NbTi₇S₈ (#187) by PET-MAD-S 1.6 (machine-learned potential) => elastic modulus C44 106.2 GPa, Voigt-Reuss-Hill Poisson ratio ν_VRH 0.232, vL (polycrystal) 6.989 km/s, polycrystalline shear wave velocity 4.128 km/s, elastic Debye temperature θD 551.8 K
ordered Hf₃Zr₀.₅Ti₀.₅O (#123) by SevenNet-l3i5 (machine-learned potential) => elastic modulus C44 38.48 GPa, Voigt-Reuss-Hill Poisson ratio ν_VRH 0.347, vL (polycrystal) 3.863 km/s, polycrystalline shear wave velocity 1.871 km/s, elastic Debye temperature θD 240.3 K
rock-salt YS (Fm-3m) by DFT (r2SCAN) => elastic modulus C44 27.26 GPa, Voigt-Reuss-Hill Poisson ratio ν_VRH 0.288, vL (polycrystal) 5.911 km/s, polycrystalline shear wave velocity 3.224 km/s, elastic Debye temperature θD 387.7 K; vs measured: C44 30 GPa, Poisson's ratio 0.284 (single crystal, isotropic average of ultrasonic single-crystal elastic constants), longitudinal speed of sound 5.794 km/s (single crystal, isotropic average of ultrasonic single-crystal elastic constants), transverse speed of sound 3.18 km/s (from the elastic constants, on a single crystal), Debye temperature 358 K (single crystal, calorimetric, low-temperature specific heat)
Zn₂AlSbO₆ (#146), on the lattice of ScZn2SbO6 by MACE-MPA-0 (machine-learned potential) => elastic modulus C44 40.35 GPa, Voigt-Reuss-Hill Poisson ratio ν_VRH 0.296, vL (polycrystal) 5.932 km/s, polycrystalline shear wave velocity 3.192 km/s, elastic Debye temperature θD 470.0 K
Al₄Ga₂InN₇ (#160) by PET-MAD-S 1.6 (machine-learned potential) => elastic modulus C44 87.40 GPa, Voigt-Reuss-Hill Poisson ratio ν_VRH 0.260, empirical-model Hv 16.08 GPa, vL (polycrystal) 8.281 km/s, polycrystalline shear wave velocity 4.715 km/s, elastic Debye temperature θD 693.3 K
SnGa₂CdAs₄ (#121) by PET-OMat-S+D3(BJ) (machine-learned potential) => elastic modulus C44 33.46 GPa, Voigt-Reuss-Hill Poisson ratio ν_VRH 0.315, vL (polycrystal) 4.132 km/s, polycrystalline shear wave velocity 2.146 km/s, elastic Debye temperature θD 242.8 K
Pt₅Co (#123) by MACE-MPA-0 (machine-learned potential) => elastic modulus C44 78.11 GPa, Voigt-Reuss-Hill Poisson ratio ν_VRH 0.371, vL (polycrystal) 4.297 km/s, polycrystalline shear wave velocity 1.946 km/s, elastic Debye temperature θD 264.7 K
Tl2LiTiCl6 (P-3m1) by SevenNet-0 (machine-learned potential) => elastic modulus C44 2.36 GPa, Voigt-Reuss-Hill Poisson ratio ν_VRH 0.308, vL (polycrystal) 2.040 km/s, polycrystalline shear wave velocity 1.075 km/s, elastic Debye temperature θD 118.4 K
Ru₂LuGeSi (#107) by SevenNet-0 (machine-learned potential) => elastic modulus C44 27.43 GPa, Voigt-Reuss-Hill Poisson ratio ν_VRH 0.382, vL (polycrystal) 4.614 km/s, polycrystalline shear wave velocity 2.017 km/s, elastic Debye temperature θD 263.3 K
Zn₄AuAgPt₆ (#139) by PET-OMat-S (machine-learned potential) => elastic modulus C44 67.82 GPa, Voigt-Reuss-Hill Poisson ratio ν_VRH 0.364, vL (polycrystal) 3.880 km/s, polycrystalline shear wave velocity 1.796 km/s, elastic Debye temperature θD 242.8 K
BiHg₂SbO₆ (#148) by PET-OMat-S (machine-learned potential) => elastic modulus C44 54.85 GPa, Voigt-Reuss-Hill Poisson ratio ν_VRH 0.325, vL (polycrystal) 4.423 km/s, polycrystalline shear wave velocity 2.253 km/s, elastic Debye temperature θD 307.3 K
Ag₆Rh (#139) by PET-OMat-S (machine-learned potential) => elastic modulus C44 40.86 GPa, Voigt-Reuss-Hill Poisson ratio ν_VRH 0.370, vL (polycrystal) 3.664 km/s, polycrystalline shear wave velocity 1.662 km/s, elastic Debye temperature θD 216.2 K